Br2CsIPb in Cmc21, No. 36
functional: LDA
formation energy: -1.5 eV per atom

Mo3Se5Te3W in Pm, No. 6
functional: HSE06
calculated widest gap near the Fermi level: 1.258 eV
calculated gap between filled and empty levels: 1.258 eV

TiV5 in C2/m, No. 12, substitutional Zr on the Ti site (Zr_Ti), site fraction 1/4
functional: r²SCAN
density of states within about 0.4 eV of the Fermi level: 1.498 states/eV per atom

Ba4CaTe5, slab cut parallel to the (11-20) plane, ~10 Å slab cut parallel to {110} of the cubic parent structure, with Pb occupying the outermost Ba sites
functional: HISS
calculated band gap: 1.5 eV

Ni3Sn4 in R-3m, No. 166
functional: rev-vdW-DF2
density of states within about 0.4 eV of the Fermi level: 0.412 states/eV per atom

CoCu6Pd5Sn4 in Fmmm, No. 69
functional: HSE06
remark: doubtful
formation energy: -0.4 eV per atom

Ir5Ta(100) slab in Cmmm, No. 65, film thickness 3.9 Å
functional: BLYP
work function: 4.1 eV

CdCsF6NiRb in F-43m, No. 216
functional: PBEsol
remark: not the ground state
bulk modulus: 72 GPa

Ag3BiTe4 in C2/m
functional: HSE06
density of states within about 0.4 eV of the Fermi level: 0.343 states/eV per atom

In2GaN3 in P-3m1, (10-10) surface, 5.5 Å film
functional: r²SCAN
work function: 5.2 eV

IrCo2AgAl4 in R-3m
functional: r²SCAN
density of states within about 0.2 eV of the Fermi level: 0.658 states/eV per atom

CaLaPd2As2 in P-3m1, neutral Pd vacancy, 24-atom cell
functional: optB88-vdW
density of states within about 0.4 eV of the Fermi level: 0.367 states/eV per atom

Ba2Li3N4Ta(001) slab in C2/c, No. 15, film thickness 19.2 Å
functional: HSE06
ionization energy: 3.4 eV

Br6Cs2NaTi(110) slab in Fm-3m, No. 225, film thickness 7.7 Å
functional: PBEsol
magnetic moment: 0.1 μB per atom

Hf2Ti4In3 in C2/m, (100) surface, 13.8 Å film
functional: HSE06
calculated band gap: 0.0 eV

ClI4Rb5 in Immm, No. 71
functional: r²SCAN
formation energy: -1.9 eV per atom

IO3Tl in R3m, No. 160, neutral I-on-Tl antisite defect (I_Tl), cell size N_atoms = 45
functional: TASK
net spin moment of the cell: 1.994 μB
largest spin moment on one atom: 1.090 μB

GaPt3, slab cut parallel to the (101) plane, thickness ≈ 9 Å
functional: HSE06
calculated band gap: 0.0 eV

AtBi in C2/m, No. 12, substitutional As on the Bi site (As_Bi) (3-fold site), site fraction 1/12
functional: r2SCAN+D3(BJ)
substitution energy: 0.1 eV

BaIn5Rh2(010) slab in Immm, No. 71, film thickness 11.7 Å
functional: r²SCAN
mean distance to the nearest neighbour: 2.744 Å
distance between the film's outermost nuclei: 10.65 Å
shortest distance between two atoms: 2.565 Å

CdSbTl, slab cut parallel to the (010) plane, thickness ≈ 10 Å
functional: HISS+SOC
remark: doubtful: this k-mesh is coarse for a metal
ionization energy: 4.3 eV

BaNiO3 in P63mc, No. 186, substitutional P on the Ni site (P_Ni), doped with 16.7% phosphorus
functional: r²SCAN
remark: doubtful: the cell may not be fully relaxed
largest spin moment on one atom: 0.444 μB

Hf2Au3 in P4/nmm, (100) surface, 3.5 Å film
functional: HSE06
work function: 4.1 eV

N2Nb3(10-11) slab in R-3c, No. 167, film thickness 8.7 Å
functional: PBEsol
density of states within about 0.2 eV of the Fermi level: 0.513 states/eV per atom

NaPS3 in P21/m, No. 11, substitutional Cl on the S site (Cl_S) (site 1 of 5), site fraction 1/24
functional: r²SCAN
net spin moment of the cell: 1 μB
largest spin moment on one atom: 0.212 μB

Hf2S6Sn in P-31m, No. 162
functional: r2SCAN+D3(BJ)
formation energy: -1.4 eV per atom

NbSe2Cl2 in P-1, sheet, 1 layer
functional: GW (G₀W₀@PBE)
calculated smallest direct gap: 2.735 eV

AsCrFe in P-62m, No. 189
functional: PBEsol
remark: not the ground state
lattice constant a: 5.915 Å
lattice constant c: 3.624 Å
experiment: a = 6.096, c = 3.651 Å

FeCo3Ge in Cmcm, (001) surface, 4.0 Å film
functional: r²SCAN
magnetic moment: 1.7 μB per atom

Mo2NbS10Ta2 in P1, No. 1, substitutional I on the S site (I_S) (site 5 of 10), site fraction 1/20
functional: r2SCAN+D3(BJ)
density of states within about 0.4 eV of the Fermi level: 0.361 states/eV per atom

NaAgN2O4 in Fdd2, (100) surface, 7.7 Å film
functional: PBEsol
ionization energy: 5.7 eV

orthorhombic CKNS(010) slab, film thickness 6.6 Å
functional: PBEsol
surface energy: 0.2 J/m²